r²SCAN+U ΔSCF, scaled to measurement predicts that rhombohedral gadolinium oxide fluoride has an estimated E_abs (Ce³⁺, lowest 4f→5d) of 3.40 eV.
DFT-r2SCAN predicts that BaBeSiO₄ in Cm has a cell volume per atom of 14 Å3/atom.
r²SCAN+U predicts that YTiNbO₆ in Pna2₁ has an E_f of -3.5 eV/atom.
DFT-HSE06 gives β-LiAsSe₂ a theoretical bandgap energy of 1.1 eV. In the lab, LiAsSe2 (Cc) shows a band gap of 1.11 eV (powder).
G0W0 with the Bethe-Salpeter equation (from r²SCAN) predicts that ZrGe₂O₆ in P-31m has a lowest zero-momentum exciton energy E_X (G0W0/BSE) of 5.36 eV and a theoretical exciton binding energy included in the optical gap of 0.73 eV.
DFT-r2SCAN predicts that the (10-12) surface plane of Ta₃GeC₂ in P6₃/mmc has a work function Φ of 4.0 eV.
DFT-r2SCAN gives Sc₂CoP in Amm2 a largest local moment of 1.21 μ_B, a net magnetization of 0.00 T, a magnitude of the spin polarization at the Fermi level of 0.00 % and a min(E_non-FM) − E_FM of -16 meV per magnetic atom.
r²SCAN+rVV10 predicts that the (20-1) surface of Ag8Cd3HfGe4Te12Se4 in Cm has an E_surf of 0.3 J/m2.
DFT-r2SCAN predicts that the (116) surface plane of chalcopyrite magnesium silicon diphosphide in I-42d has an E_surf of 1.1 J/m2.
r²SCAN+rVV10 gives tetragonal rhenium disilicide a net magnetic moment μ of 0.0 μB/atom.
r²SCAN+rVV10 predicts that the (110) surface of Bi2MoO6 in Pca21 has a semi-local DFT electron affinity (EA) of 4.16 eV and a depth of the valence band maximum below the vacuum level in semilocal DFT of 6.46 eV.
DFT-r2SCAN predicts that the (102) surface plane of Sm₂BeGa₂O₇ in P-42₁m (remark: perhaps lowered by a distortion) has an E_surf of 1.5 J/m2.
r²SCAN+rVV10 predicts that the (101) surface of Tl9SmTe6 in I4/m has an E_surf of 0.3 J/m2.
DFT-HSE06 gives ordered CuGaSe₀.₅S₁.₅ in C2 a theoretical E_g^dir of 1.93 eV and a theoretical band gap in the presence of spin-orbit coupling of 1.93 eV. As measured, CuGaSe0.5S1.5 (alloy, I-42d) has a band gap of 2.29 eV (experimental value quoted from Samanta).
DFT-r2SCAN gives TiGeSi in Cmcm a volumetric mass density of 5.42 g/cc, an energy relative to competing phases of 55 meV atom⁻¹, a cohesive energy of 4.88 eV/atom and an electronic DOS g(E_F) of 0.23 per eV per atom.
DFT-r2SCAN predicts that ordered TiGa₀.₅Al₀.₅ in P4/mmm has a shear modulus G of 80 GPa and a modulus of elasticity of 198 GPa.
DFT-r2SCAN predicts that a neutral Cu vacancy defect (v_Cu) in stannite Cu₂HgGeTe₄ in I-42m (copper-rich environment) has an E_form of 0.3 eV.
DFT-r2SCAN gives a neutral Pt vacancy defect (v_Pt) in Ca₂Pt₂Ag in Immm a ΔM_tot per vacancy of 0.00 μ_B.
DFT-r2SCAN gives FeCo₄Ga in C2/m a volumetric mass density of 8.71 g/cc, an energy relative to competing phases of 53 meV atom⁻¹, a cohesive energy of 4.50 eV/atom and an electronic DOS g(E_F) of 0.68 per eV per atom.
r²SCAN+rVV10 predicts that Hg₈Cd₇IrTe₈Se₈ in P1 has a shear modulus G of 13 GPa and a modulus of elasticity of 37 GPa.
HSEsol predicts that LaMgGa in P-62m has a mean energy for a set of vacant lattice sites of 2.03 eV.
DFT-r2SCAN gives Sr₃₂TaV₇N₃₂ in P1 a cell volume per atom of 19 Å3/atom.
r²SCAN+rVV10 predicts that CdBeSe2 in Pna21 has a degree of flatness of the equilibrium particle shape of 1.02, a mean surface energy of the equilibrium morphology of 0.578 J/m2 and a formation energy of a 5 nm nanoparticle of -0.711 eV/atom.
r²SCAN+U gives LaCr₈Ti₇F₄₈ in R-3 a volumetric mass density of 3.64 g/cc and an energy relative to competing phases of 18 meV atom⁻¹.